Calculated properties

DFT-r2SCAN gives tetragonal KMn₂Zn₂As₃ in #99 an atomic volume of 21.9 A^3/atom.
HSE06+D3 gives orthorhombic NaBi₃O₄Cl₂ in #38 a computed bandgap of 3.58 eV. In the lab, NaBi3O4Cl2 (alloy, I4/mmm) shows a band gap of 3.04 eV (UV-vis diffuse reflectance).
r2SCAN+U predicts that Rb2Os2Mo6O27 in P-3 has a ΔEf of -1.75 eV/atom.
DFT-PBEsol gives NiVO(OH)4·H2O in P1 a magnetic moment per atom of 0.00 Bohr magnetons per atom.
DFT-HSE06 predicts that monoclinic PbHgO₂ in #15 has a computed direct gap Eg^dir of 2.71 eV.
DFT-r2SCAN gives KBaFe2O6 in P4/mmm a ΔEf of -1.75 eV/atom.
DFT-HSE06 gives tetragonal tetralithium silicate (Li₄SiO₄) in #137 a ΔEf of -2.40 eV/atom. As measured, Li4SiO4 (P21/m) has a formation enthalpy of -552.5 kcal/mol (298 K).
HSE06, on r2SCAN+rVV10's cells gives Ba2InSbSe5 in Cmc21 a dE_g/dP (HSE06) of -10 meV per GPa and a volume deformation potential aV of the HSE06 gap of 0.40 eV.
DFT-HSE06 predicts that AsSCl in Pnma has a computed bandgap of 2.34 eV.
DFT-r2SCAN gives orthorhombic Mg₂MnPI₃ in #25 a magnetic moment per atom of 0.00 Bohr magnetons per atom.
r2SCAN+rVV10 predicts that orthorhombic VCl₂·H₂O in #63 has a magnetic moment per atom of 0.00 Bohr magnetons per atom.
r2SCAN+rVV10 gives alpha-AgF2 in Pbca a crystallographic density Dx of 5.94 g/cm3, an energy relative to competing phases of -69 meV per atom and a cohesive energy per atom of 2.99 eV/atom. As measured, it has a density of 5.942 g/cm³ (orthorhombic).